Computed values

DFT (PBEsol) gives Ti3Mo3Al2 [R32] a density of 6.558 g/cm3, a mean nearest-neighbour distance of 2.547 angstrom, a cell parameter a of 7.052 angstrom, a lattice constant c of 8.562 angstrom and a mean Mo-site bond distance (CN = 14) of 2.882 angstrom. DFT (PBEsol) gives MgCNi3 [Pm-3m] (-1% biaxial strain in the (001) plane) a density of 6.661 g/cm3, a mean nearest-neighbour distance of 2.028 angstrom, a shortest C nearest-neighbour distance of 1.867 angstrom, a maximum first-shell bond length around carbon of 1.899 angstrom and a relative change in the (001) interplanar spacing of 0.664 %. DFT (PBEsol) gives Ag3Rh [Pm-3m] a density of 11.19 g/cm3, a mean nearest-neighbour distance of 2.818 angstrom, a cell parameter a of 3.985 angstrom, an average distance d_avg from Rh to the 12 nearest atoms of 2.818 angstrom and an average distance d_avg from Ag to the 12 nearest atoms of 2.818 angstrom. DFT (PBEsol) predicts that fcc Ca [Fm-3m] ((001) plane strained biaxially by -4.5%) has a density of 1.712 g/cm3, a mean nearest-neighbour distance of 3.684 angstrom, a shortest Ca nearest-neighbour distance of 3.684 angstrom, a maximum first-shell bond length around calcium of 3.872 angstrom and a relative change in the (001) interplanar spacing of 5.033 %. Experimentally, unstrained Ca (α fcc, Fm-3m) has a density of 1550 kg/m³, or 1.55 g/cm³ (298 K). DFT (PBEsol) gives Ga2BAs2Sb [I-4m2] a density of 5.527 g/cm3, a mean nearest-neighbour distance of 2.347 angstrom, a cell parameter a of 3.870 angstrom, a lattice constant c of 16.93 angstrom and a mean B-site bond distance (CN = 4) of 2.224 angstrom. DFT (PBEsol) gives rocksalt TlCl [Fm-3m] a density of 6.287 g/cm3, a mean nearest-neighbour distance of 3.164 angstrom, a cell parameter a of 6.328 angstrom and a mean Tl-site bond distance (CN = 6) of 3.164 angstrom. Experimentally, TlCl (Fm-3m) has a density of 6.37 g/cm³ (NaCl structure). Experimentally, TlCl (Fm-3m) has a = 6.3 Å (film). r2SCAN meta-GGA predicts that Ta2MoN3 [P-6m2] has a density of 13.10 g/cm3, a mean nearest-neighbour distance of 2.207 angstrom, a cell parameter a of 2.924 angstrom, a lattice constant c of 8.560 angstrom and a mean Mo-site bond distance (CN = 6) of 2.203 angstrom. DFT (PBEsol) predicts that wurtzite GaAs [P63mc] has a density of 5.292 g/cm3, a mean nearest-neighbour distance of 2.449 angstrom, a cell parameter a of 3.991 angstrom, a lattice constant c of 6.580 angstrom and a mean As-site bond distance (CN = 4) of 2.452 angstrom. In the lab, it shows a = 3.989, c = 6.564 Å (powder). In the lab, GaAs (zincblende, F-43m) shows a density of 5.3 g/cm³ (300 K). DFT (PBEsol) predicts that bct Sn [I4/mmm] has a density of 7.502 g/cm3, a mean nearest-neighbour distance of 3.258 angstrom, a cell parameter a of 3.577 angstrom, a lattice constant c of 4.108 angstrom and a mean Sn-site bond distance (CN = 12) of 3.364 angstrom. Experiment gives it a = 3.182, c = 5.831 Å (diffraction). Experiment gives Sn (white tin (tetragonal), I41/amd) a density of 7.31 g/cm³. DFT (PBEsol) gives MgO [Fm-3m] ((001) plane strained biaxially by -0.5%) a density of 3.596 g/cm3, a mean nearest-neighbour distance of 2.098 angstrom, a shortest O nearest-neighbour distance of 2.098 angstrom, a maximum first-shell bond length around oxygen of 2.115 angstrom and a relative change in the (001) interplanar spacing of 0.314 %. When unstrained MgO (periclase, Fm-3m) is measured, the density is 3.56 g/cm³ (synthetic). DFT (PBEsol) gives NaLiO [F-43m] a density of 2.212 g/cm3, a mean nearest-neighbour distance of 2.237 angstrom, an average distance d_avg from Li to the 4 nearest atoms of 2.237 angstrom and an average distance d_avg from Na to the 4 nearest atoms of 2.237 angstrom. DFT (PBEsol) gives TiCuAl [I4mm] a density of 5.434 g/cm3, a mean nearest-neighbour distance of 2.588 angstrom, a cell parameter a of 2.831 angstrom, a lattice constant c of 10.55 angstrom and a mean Ti-site bond distance (CN = 12) of 2.765 angstrom.